When trigonal CsLiTeCl<sub>6</sub> (space group P312, #149) is calculated with PET-OMAD-S (machine-learned potential), the volume is 32.4 Å³ per atom.
When orthorhombic Ti<sub>3</sub>GaC (space group Cmcm, #63) is calculated with HSE12, the calculated energy gap is 0.00 eV.
We ran HSE06 on tetragonal TiPd<sub>3</sub>Zn<sub>2</sub> (space group P4/mmm, #123) and found that its average DOS within approximately ±0.2 eV of the Fermi level is 0.252 states/eV per atom, its electron spin polarization in an energy window around E<sub>F</sub> is 25.05 % and its max. atomic spin moment m<sub>s</sub> is 0.767 μB.
When rhombohedral SiNH<sub>6</sub>F (space group R3m, #160) is calculated with rVV10, the calculated direct band gap is 4.765 eV.
When orthorhombic HfNb<sub>3</sub>CN<sub>3</sub> (space group Amm2, #38) is calculated with r²SCAN, the average DOS within approximately ±0.2 eV of the Fermi level is 0.283 states/eV per atom.
We ran HSE06 on tetragonal Pt<sub>2</sub>Cu<sub>5</sub>Ni (space group I4/mmm, #139) (ε<sub>biax</sub> = +1% in the (100) plane) and found that its calculated energy gap is 0.00 eV.
When HfNi3 (space group Pm-3m) is calculated with SOGGA, the Fermi-surface average of v<sub>F</sub> is 1.485 10⁵ m/s, the Voigt–Reuss–Hill shear modulus is 90.89 GPa, the polycrystalline Young's modulus (Hill) is 237.5 GPa, the C11 is 299.5 GPa, the C12 is 157.4 GPa and the C44 is 107.2 GPa.
When tetragonal MgNb<sub>2</sub>Ni<sub>3</sub> (space group P4/mmm, #123) (lattice fixed to that of MgNb<sub>2</sub>Ir<sub>3</sub>) is calculated with HISS, the lowest zone-center optical phonon frequency (negative if imaginary) is 63.02 cm^-1.
We ran PBEsol on tetragonal Fr<sub>5</sub>HBr<sub>4</sub> (space group I4/m, #87) and found that its Voigt–Reuss–Hill shear modulus is 5.42 GPa, its polycrystalline Young's modulus (Hill) is 13.94 GPa, its C11 is 23.32 GPa, its C12 is 5.88 GPa and its C13 is 2.70 GPa.
We ran r²SCAN on CsPbBr3 (space group I4/mcm) and found that its ΔH<sub>f</sub> is -1.61 eV/atom.
We ran PBEsol on orthorhombic CaScGe<sub>2</sub> (space group Amm2, #38) and found that its lowest zone-center optical phonon frequency (negative if imaginary) is 91.01 cm^-1, its λ<sub>ep</sub> is 0.353 and its conduction-electron mean free path at 300 K is 5.338 nm.
When orthorhombic BaPb<sub>2</sub>O<sub>3</sub> (space group Imma, #74) is calculated with r²SCAN, the ΔH<sub>f</sub> is -1.79 eV/atom.
When hexagonal lead(II) telluride (space group P6<sub>3</sub>/mmc, #194) (ε<sub>biax</sub> = +2.4% in the (11-20) plane) is calculated with TM, the volume is 35.0 Å³ per atom. Experimentally, unstrained PbTe (Fm-3m) has a volume of 33.90 Å³/atom (diffraction).
When tetragonal ordered Mg<sub>0.5</sub>Zn<sub>0.5</sub>O (space group P4/nmm, #129) is calculated with r²SCAN, the a-axis lattice constant is 2.999 Å, the c is 8.475 Å, the mass density is 5.303 g cm⁻³, the ⟨d<sub>NN</sub>⟩ is 2.101 Å, the minimum first-shell distance around Zn is 2.120 Å and the maximum first-shell bond length around zinc is 2.145 Å.
When tetragonal Sn<sub>2</sub>ClF<sub>5</sub> (space group I4mm, #107) is calculated with GW (G₀W₀@r²SCAN), the calculated direct band gap is 5.769 eV.
We ran r²SCAN on hexagonal Ag<sub>4</sub>Pt<sub>2</sub>GaSi (space group P-6m2, #187) and found that its calculated energy gap is 0.00 eV.
We ran HSE06 on tetragonal Sr<sub>4</sub>GeSe<sub>5</sub> (space group I4, #79) (lattice fixed to that of Ca<sub>4</sub>GeSe<sub>5</sub>) (remark: without LO-TO splitting) and found that its highest optical phonon frequency at Γ is 203 cm^-1.
When In5GaAs3PSb2 (space group P1) (+2.4% biaxial strain in the (010) plane, other dimensions held) is calculated with r²SCAN, the calculated energy gap is 0.00 eV.
We ran PET-MAD-S 1.6+D3(BJ) (machine-learned potential) on rhombohedral Rb<sub>2</sub>Na<sub>2</sub>HgP<sub>2</sub> (space group R-3m, #166) and found that its C44 is 2.07 GPa, its ν (Hill average) is 0.373, its polycrystalline longitudinal elastic wave velocity v<sub>l</sub> is 2.751 km/s, its S-wave velocity of the polycrystalline material is 1.238 km/s and its elastic Debye temperature θ<sub>D</sub> is 130.6 K.
We ran GFN1-xTB (tight binding) on orthorhombic ordered Sn<sub>0.5</sub>Si<sub>3.5</sub>Ge<sub>3</sub>C (space group Imm2, #44) and found that its average DOS within approximately ±0.4 eV of the Fermi level is 0.260 states/eV per atom.
We ran PBEsol on orthorhombic Ti<sub>3</sub>Mo (space group Immm, #71) and found that its average DOS within approximately ±0.2 eV of the Fermi level is 1.351 states/eV per atom, its Fermi-surface average of v<sub>F</sub> is 2.747 10⁵ m/s, its Voigt–Reuss–Hill shear modulus is 52.44 GPa, its polycrystalline Young's modulus (Hill) is 139.6 GPa, its polarization-averaged intraband plasma energy is 4.579 eV and its product of resistivity and electron mean free path, averaged over directions is 7.801 10⁻¹⁶ Ω m².
We ran PBEsol on rhombohedral manganese metal (space group R-3m, #166) (ε<sub>biax</sub> = -2% in the (0001) plane) and found that its average DOS within approximately ±0.2 eV of the Fermi level is 1.346 states/eV per atom, its Fermi-surface average of v<sub>F</sub> is 3.097 10⁵ m/s, its energy relative to the unstrained structure is 17.04 meV atom⁻¹ and its average in-plane normal stress (+ tensile, − compressive) is -14.06 GPa.
When tetragonal CaCu<sub>2</sub>SiSe<sub>4</sub> (space group I-42m, #121) is calculated with PBEsol+U+D4, the volume is 22.0 Å³ per atom.
We ran LDA on trigonal Al<sub>3</sub>AsSb<sub>2</sub> (space group P3m1, #156) (ε<sub>biax</sub> = -1.6% in the (0001) plane) and found that its energy relative to the unstrained structure is 5.671 meV atom⁻¹ and its average in-plane normal stress (+ tensile, − compressive) is -2.197 GPa.